DFT results

DFT (r2SCAN) run on Y5Ru2Ga (#140) finished: ωp = 2.38 eV, r.m.s. Fermi speed = 2.78 ×10⁵ m/s, ρλ = 25.7 ×10⁻¹⁶ Ω m², lowest Drude plasma frequency = 2.26 eV, highest plasma frequency ωp in any direction = 2.43 eV, best-axis ρλ = 25.2 ×10⁻¹⁶ Ω m²
DFT (r2SCAN) run on MnPdAuAl (#216) finished: ωp = 7.45 eV, r.m.s. Fermi speed = 9.49 ×10⁵ m/s, ρλ = 8.87 ×10⁻¹⁶ Ω m², current spin polarization = 35 %
DFT (r2SCAN) run on Ba6MgIn3 (#11) finished: ωp = 1.60 eV, r.m.s. Fermi speed = 2.36 ×10⁵ m/s, ρλ = 48.4 ×10⁻¹⁶ Ω m², lowest Drude plasma frequency = 1.17 eV, highest plasma frequency ωp in any direction = 1.86 eV, best-axis ρλ = 38.7 ×10⁻¹⁶ Ω m²
DFT (r2SCAN) run on Zr5Au3 (#193) finished: ωp = 2.42 eV, r.m.s. Fermi speed = 2.35 ×10⁵ m/s, ρλ = 24.1 ×10⁻¹⁶ Ω m², lowest Drude plasma frequency = 1.48 eV, highest plasma frequency ωp in any direction = 3.63 eV, best-axis ρλ = 12.7 ×10⁻¹⁶ Ω m²
DFT (r2SCAN) run on CrFe14Ga (Cmmm) finished: ωp = 3.74 eV, r.m.s. Fermi speed = 3.31 ×10⁵ m/s, ρλ = 14.7 ×10⁻¹⁶ Ω m², lowest Drude plasma frequency = 3.63 eV, highest plasma frequency ωp in any direction = 3.83 eV, best-axis ρλ = 12.9 ×10⁻¹⁶ Ω m²
r2SCAN+U run on Ruddlesden-Popper Sr4Fe3O10 finished: ωp = 2.59 eV, r.m.s. Fermi speed = 5.29 ×10⁵ m/s, ρλ = 45.1 ×10⁻¹⁶ Ω m², lowest Drude plasma frequency = 0.56 eV, highest plasma frequency ωp in any direction = 3.14 eV, best-axis ρλ = 30.9 ×10⁻¹⁶ Ω m²
DFT (r2SCAN) run on Mg4RhPt2 (R-3m) finished: ωp = 4.48 eV, r.m.s. Fermi speed = 7.02 ×10⁵ m/s, ρλ = 17.9 ×10⁻¹⁶ Ω m², lowest Drude plasma frequency = 4.39 eV, highest plasma frequency ωp in any direction = 4.53 eV, best-axis ρλ = 17.8 ×10⁻¹⁶ Ω m²
DFT (r2SCAN) run on Sm2RuGe2 (#12) finished: ωp = 1.99 eV, r.m.s. Fermi speed = 2.39 ×10⁵ m/s, ρλ = 33.3 ×10⁻¹⁶ Ω m², lowest Drude plasma frequency = 1.76 eV, highest plasma frequency ωp in any direction = 2.15 eV, best-axis ρλ = 27.4 ×10⁻¹⁶ Ω m²
DFT (r2SCAN) run on CrFeAs (#189) finished: ωp = 1.96 eV, r.m.s. Fermi speed = 1.73 ×10⁵ m/s, ρλ = 28.1 ×10⁻¹⁶ Ω m², lowest Drude plasma frequency = 1.93 eV, highest plasma frequency ωp in any direction = 2.02 eV, best-axis ρλ = 24.6 ×10⁻¹⁶ Ω m² [expt.: plasma energy 0.879 eV (along c, 6 K, reflectance)]
DFT (r2SCAN) run on Ca2Pd3P (#166) finished: ωp = 4.68 eV, r.m.s. Fermi speed = 5.90 ×10⁵ m/s, ρλ = 14.5 ×10⁻¹⁶ Ω m², lowest Drude plasma frequency = 3.99 eV, highest plasma frequency ωp in any direction = 5.83 eV, best-axis ρλ = 10.5 ×10⁻¹⁶ Ω m²
DFT (r2SCAN) run on ordered Ta0.5Nb0.5B (#38) finished: ωp = 4.92 eV, r.m.s. Fermi speed = 7.04 ×10⁵ m/s, ρλ = 14.7 ×10⁻¹⁶ Ω m², lowest Drude plasma frequency = 4.24 eV, highest plasma frequency ωp in any direction = 5.27 eV, best-axis ρλ = 13.0 ×10⁻¹⁶ Ω m²
DFT (r2SCAN) run on Ca3Pd4Zn4 (#71) finished: ωp = 4.53 eV, r.m.s. Fermi speed = 6.52 ×10⁵ m/s, ρλ = 16.9 ×10⁻¹⁶ Ω m², lowest Drude plasma frequency = 3.92 eV, highest plasma frequency ωp in any direction = 4.95 eV, best-axis ρλ = 14.0 ×10⁻¹⁶ Ω m²
DFT (r2SCAN) run on Sc3AuSi3 (Pnma) finished: ωp = 1.64 eV, r.m.s. Fermi speed = 2.58 ×10⁵ m/s, ρλ = 49.7 ×10⁻¹⁶ Ω m², lowest Drude plasma frequency = 1.63 eV, highest plasma frequency ωp in any direction = 1.65 eV, best-axis ρλ = 46.8 ×10⁻¹⁶ Ω m²
DFT (r2SCAN) run on MgIn6Sn2 (#164) finished: ωp = 5.61 eV, r.m.s. Fermi speed = 9.57 ×10⁵ m/s, ρλ = 16.6 ×10⁻¹⁶ Ω m², lowest Drude plasma frequency = 3.63 eV, highest plasma frequency ωp in any direction = 6.38 eV, best-axis ρλ = 13.4 ×10⁻¹⁶ Ω m²
DFT (r2SCAN) run on TmPtGa (#62) finished: ωp = 4.30 eV, r.m.s. Fermi speed = 5.42 ×10⁵ m/s, ρλ = 15.2 ×10⁻¹⁶ Ω m², lowest Drude plasma frequency = 3.49 eV, highest plasma frequency ωp in any direction = 4.78 eV, best-axis ρλ = 12.0 ×10⁻¹⁶ Ω m²
DFT (r2SCAN) run on BaAu4Al8Ge (#99) finished: ωp = 4.39 eV, r.m.s. Fermi speed = 7.45 ×10⁵ m/s, ρλ = 20.1 ×10⁻¹⁶ Ω m², lowest Drude plasma frequency = 1.97 eV, highest plasma frequency ωp in any direction = 5.19 eV, best-axis ρλ = 14.5 ×10⁻¹⁶ Ω m²